{"compound": "CuAu-ordered In0.5Ga0.5Sb", "space_group": "P-4m2, tetragonal", "method": "SevenNet-0 (machine-learned potential)", "volume [Å³/atom]": 33.3}
{"compound": "BaSrHf2O6", "space_group": "Fm-3m", "system": "-0.8% biaxial strain in the (110) plane", "method": "MACE-MPA-0 (machine-learned potential)", "volume [Å³/atom]": 14.4}
{"compound": "Ga3Al3N5As", "space_group": "Cm", "method": "GGA-PBE", "volume [Å³/atom]": 12.8}
{"compound": "Mn4Hf9P", "space_group": "P63/mmc, hexagonal", "method": "GGA-PBE", "volume [Å³/atom]": 18.1}
{"compound": "LaBaAgTeO6", "space_group": "F-43m, cubic", "method": "r²SCAN", "volume [Å³/atom]": 14.6}
{"compound": "Cu", "space_group": "Fm-3m", "observed": "volume = 11.49 Å³/atom (180 K, diffraction)", "method": "GGA-PBE", "volume [Å³/atom]": 11.8}
{"compound": "TaGe", "space_group": "P63/mmc, hexagonal", "method": "GGA-PBE", "volume [Å³/atom]": 17.0}
{"compound": "ZrCo6Ge6", "space_group": "P6/mmm", "observed": "volume = 13.32 Å³/atom (diffraction)", "method": "r²SCAN+rVV10", "volume [Å³/atom]": 12.8}
{"compound": "HgTe", "space_group": "P3221", "observed": "HgTe (F-43m): volume = 33.70 Å³/atom (diffraction)", "method": "rev-vdW-DF2", "volume [Å³/atom]": 32.2}
{"compound": "ordered Sn1.5Ge0.5SiN4", "space_group": "Pm, monoclinic", "method": "GGA-PBE", "volume [Å³/atom]": 14.0}
{"compound": "cubic Pb2ScNbO6", "space_group": "Fm-3m", "method": "GGA-PBEsol", "volume [Å³/atom]": 13.3}
{"compound": "rhombohedral BaTiO3", "space_group": "R3m", "system": "at 6 GPa", "observed": "BaTiO3 (R3m) at ambient pressure: volume = 12.84 Å³/atom (diffraction)", "method": "rigid-ion Morse (force field)", "remark": "doubtful", "volume [Å³/atom]": 12.4}